PBE predicts that monoclinic Si3Ge7 [Cm] has a density of 4.318 g cm⁻³, an average distance from each atom to its closest neighbor of 2.435 angstrom, a unit-cell parameter a of 13.29 angstrom, a lattice constant b of 4.011 angstrom, a c-axis length of 9.823 angstrom and an angle β between the conventional lattice vectors a and c of 119.5 °.
PBE predicts that hexagonal AlB2 [P6/mmm] has a density of 3.132 g cm⁻³, an average distance from each atom to its closest neighbor of 1.955 angstrom, a unit-cell parameter a of 3.009 angstrom, a c-axis length of 3.287 angstrom and an Al-site bond length averaged over the 12 nearest neighbours of 2.391 angstrom. When it is measured, the density is 3.19 g/cm³ (298 K) and a = 3.006, c = 3.255 Å.
PBE predicts that rock-salt ZnTe has a density of 6.723 g cm⁻³, an average distance from each atom to its closest neighbor of 2.878 angstrom, a unit-cell parameter a of 5.755 angstrom and a Zn-site bond length averaged over the 6 nearest neighbours of 2.878 angstrom. Experiment gives ZnTe (zincblende, F-43m) a density of 5.7 g/cm³.
PBE predicts that monoclinic IrPt3Si4 [Pm] has a density of 12.24 g cm⁻³, an average distance from each atom to its closest neighbor of 2.426 angstrom, a unit-cell parameter a of 5.552 angstrom, a lattice constant b of 3.610 angstrom, a c-axis length of 6.022 angstrom and an angle β between the conventional lattice vectors a and c of 90.37 °.
PBE+D3(BJ) predicts that trigonal PtTiSe4 [P-3m1] has a density of 7.476 g cm⁻³, an average distance from each atom to its closest neighbor of 2.537 angstrom, a unit-cell parameter a of 3.638 angstrom, a c-axis length of 10.83 angstrom and a Ti-site bond length averaged over the 6 nearest neighbours of 2.576 angstrom.
r2SCAN gives orthorhombic ZrTi2Ba3O9 [Cmmm] a density of 6.105 g cm⁻³, an average distance from each atom to its closest neighbor of 2.159 angstrom, a unit-cell parameter a of 5.741 angstrom, a lattice constant b of 17.22 angstrom, a c-axis length of 4.089 angstrom and a Zr-site bond length averaged over the 6 nearest neighbours of 2.089 angstrom.
PBE predicts that cubic MnSi2 [Fm-3m] has a density of 4.393 g cm⁻³, an average distance from each atom to its closest neighbor of 2.389 angstrom, a unit-cell parameter a of 5.518 angstrom and a smallest separation between any manganese atom and another atom of 2.389 angstrom. In experiments on MnSi2 (phase not stated), the density is 5.24 g/cm³ (286 K).
PBE gives rhombohedral Al3ScO6 [R3] a density of 3.889 g cm⁻³, an average distance from each atom to its closest neighbor of 1.900 angstrom, a unit-cell parameter a of 4.956 angstrom, a c-axis length of 13.36 angstrom and a Sc-site bond length averaged over the 6 nearest neighbours of 2.121 angstrom.
r2SCAN gives TaSbO5 [P2/m] a density of 6.679 g cm⁻³, an average distance from each atom to its closest neighbor of 1.927 angstrom, a unit-cell parameter a of 3.847 angstrom, a lattice constant b of 3.811 angstrom, a c-axis length of 13.00 angstrom and an angle β between the conventional lattice vectors a and c of 93.44 °.
PBE gives rhombohedral MnS [R-3m] a density of 4.278 g cm⁻³, an average distance from each atom to its closest neighbor of 2.565 angstrom, a unit-cell parameter a of 3.640 angstrom, a c-axis length of 8.829 angstrom and a S-site bond length averaged over the 6 nearest neighbours of 2.565 angstrom. When MnS (rock salt, Fm-3m) is measured, the density is 4.0546 g/cm³ (298 K, X-ray density).
PBE predicts that rhombohedral TiSnO3 [R-3] has a density of 4.173 g cm⁻³, an average distance from each atom to its closest neighbor of 1.967 angstrom, a unit-cell parameter a of 5.140 angstrom, a c-axis length of 22.39 angstrom and a Sn-site bond length averaged over the 6 nearest neighbours of 2.824 angstrom. In the lab, it shows a = 5.075 Å (powder X-ray diffraction).
r2SCAN predicts that tetragonal RbAsTe2 [P4/mbm] has a density of 4.800 g cm⁻³, an average distance from each atom to its closest neighbor of 3.014 angstrom, a unit-cell parameter a of 8.629 angstrom, a c-axis length of 3.862 angstrom and a Rb-site bond length averaged over the 14 nearest neighbours of 3.937 angstrom.
PBEsol gives orthorhombic WMnSi2 [Amm2] a density of 9.455 g cm⁻³, an average distance from each atom to its closest neighbor of 2.392 angstrom, a unit-cell parameter a of 3.973 angstrom, a lattice constant b of 3.010 angstrom, a c-axis length of 8.664 angstrom and a Si-site bond length averaged over the 2 nearest neighbours of 2.424 angstrom.
PBE predicts that rhombohedral Bi2LiNaO6 [R3] has a density of 6.888 g cm⁻³, an average distance from each atom to its closest neighbor of 2.140 angstrom, a unit-cell parameter a of 5.596 angstrom, a c-axis length of 14.50 angstrom and a Bi-site bond length averaged over the 3 nearest neighbours of 2.120 angstrom.
PBEsol gives tetragonal Al2ScF9 [P4/mmm] a density of 2.805 g cm⁻³ and an average distance from each atom to its closest neighbor of 1.843 angstrom.
r2SCAN gives cubic SbNa3 a density of 3.075 g cm⁻³, an average distance from each atom to its closest neighbor of 3.222 angstrom, a unit-cell parameter a of 7.441 angstrom and a Na-site bond length averaged over the 8 nearest neighbours of 3.222 angstrom. As measured, SbNa3 (hexagonal, P63/mmc) has a density of 2.67 g/cm³ (calculated from crystal structure).